Simulation summary

Os₉Ta₃Lu₄ in Pm3̄m, cubic; r2SCAN; volume: 16.8 Å³ per atom
Si₇B₆O₂₃ in Ima2, orthorhombic; HSE06; volume: 24.5 Å³ per atom
SrLaI3 in Cmc21; r2SCAN+rVV10; volume: 37.6 Å³ per atom
NbCr₃O₈ in P2, monoclinic; r2SCAN+U; volume: 10.1 Å³ per atom
AlCuNa₂As₂ in Pccm, orthorhombic; r2SCAN; volume: 19.4 Å³ per atom
Pb₄Cd₃Mg₂ in I4/mmm, tetragonal; r2SCAN; volume: 25.7 Å³ per atom
VAgP₂S₆ in P2/c, monoclinic; r2SCAN; volume: 21.6 Å³ per atom [experiment: volume 20.47 Å³/atom (diffraction)]
SnSr₂Na₄As₄ in P6₃cm, hexagonal; r2SCAN+rVV10; volume: 27.9 Å³ per atom
Ti₅Au₄N₄ in R3̄m, rhombohedral; r2SCAN; volume: 12.6 Å³ per atom
La3IO8 in R-3m; PBE; volume: 15.3 Å³ per atom
Li4SiO4 in P-43n; HSE06; volume: 8.9 Å³ per atom
VTcF6 in R-3; r2SCANh; volume: 13.5 Å³ per atom
K7CuF9 in R3m; r2SCAN; volume: 17.8 Å³ per atom
ordered MnSe₀.₅S₀.₅ in R3̄m, rhombohedral; PBE; volume: 18.1 Å³ per atom
Mn₉O₁₀ in P2, monoclinic; r2SCAN+U; volume: 13.5 Å³ per atom
Cs₃NiO₅C in P1̄, triclinic; r2SCAN+U; volume: 22.1 Å³ per atom
Zn3Mn5O12 in P1; PBE; volume: 10.0 Å³ per atom
Lu₃SeSF₅ in R3m, rhombohedral; r2SCAN+rVV10; volume: 16.8 Å³ per atom
FeCuK₂Cl₆ in P2₁, monoclinic; r2SCAN+rVV10; volume: 22.8 Å³ per atom
rock-salt CsF in Fm3̄m, cubic; r2SCAN; volume: 27.1 Å³ per atom [experiment: volume 27.11 Å³/atom (diffraction)]
CsLa2Br4Cl in I4/mcm; HSE06+D3; volume: 30.8 Å³ per atom
Ga₂Mn₅NiO₁₂ in P1̄, triclinic; r2SCAN; volume: 9.6 Å³ per atom
Cs4Au4Hg in P-3m1; PBE; volume: 55.5 Å³ per atom
Ag₃F₈ in P2₁/c, monoclinic; r2SCAN; volume: 13.6 Å³ per atom [experiment: volume 13.71 Å³/atom (diffraction)]
LuAgS2 in R-3m; HSEsol; volume: 20.1 Å³ per atom
SnIr₂Gd in Fm3̄m, cubic; PBE; volume: 19.0 Å³ per atom
Co₂HfGe₂ in I4/mmm, tetragonal; PBE; volume: 14.6 Å³ per atom
AgMn2FeSe4 in I-4; r2SCAN; volume: 24.4 Å³ per atom
Zn₃Rh₂Na in P6/mmm, hexagonal; r2SCAN; volume: 16.4 Å³ per atom
Na₂C₂ in Pa3̄, cubic; r2SCAN; volume: 17.8 Å³ per atom [experiment: Na2C2 (I41/acd): volume 18.12 Å³/atom (diffraction)]
InTl₃As₂ in P1̄, triclinic; r2SCAN+rVV10; volume: 28.8 Å³ per atom
K2NiAs2 in Cmcm; PBE; volume: 27.3 Å³ per atom [experiment: volume 26.32 Å³/atom (diffraction)]